Computed values

Compound & Symmetry & Case & Method & Remark & Result & lab value \\
\hline
Cu6AlGaPtO8 & F-43m & - & hybrid DFT (HSE06) & - & maximum local spin moment 0.757 Bohr magnetons & - \\
barium scandium iron oxide BaSc₂FeO₆ & #148 & - & DFT (r2SCAN) & - & maximum local spin moment 1.866 Bohr magnetons & - \\
cesium erbium oxide CsErO₂ & #166 & - & TASK & - & maximum local spin moment 2.831 Bohr magnetons & - \\
A-type Gd₂O₃ & - & +1.5% (10-10) biaxial strain, out-of-plane dimension fixed & SOGGA11 & - & maximum local spin moment 6.780 Bohr magnetons; ΔE vs. the undeformed cell 3.886 meV atom⁻¹; average of the two in-plane principal stresses (tension taken as positive) 3.522 GPa & - \\
C₁₂H₁₂F₄CuN₂ & #2 & - & HSE06+D3(BJ) & - & maximum local spin moment 0.798 Bohr magnetons & - \\
K₂PbMnV₂O₈ & #164 & - & PBEsol+U & - & maximum local spin moment 4.585 Bohr magnetons & - \\
CrAsSe & #29 & up-up-down-down spin configuration & M06-SX & - & maximum local spin moment 3.329 Bohr magnetons & - \\
molysite (FeCl3) & R-3 & - & HSEsol & not the ground state & maximum local spin moment 4.081 Bohr magnetons & ordered moment = 4.3 μB (for Fe, 4.2 K) \\
FePO4 & C2 & - & mBEEF & - & maximum local spin moment 4.110 Bohr magnetons & FePO4 (Pnma): ordered moment = 4.15 μB (for Fe, at 2 K, by neutron diffraction, on a powder) \\
copper silver bismuth fluoride CuAgBiF₈ & #8 & ε = -2.25% along [100], all other strain components zero & hybrid DFT (HSE06) & - & maximum local spin moment 0.810 Bohr magnetons & - \\
barium vanadium chloride BaVCl₆ & #148 & magnetic configuration: parallel & hybrid DFT (HSE06) & - & maximum local spin moment 1.030 Bohr magnetons & - \\
manganese aluminum germanide Mn₁₆AlGe₁₂ & #8 & - & DFT (PBE) & - & maximum local spin moment 2.670 Bohr magnetons & - \\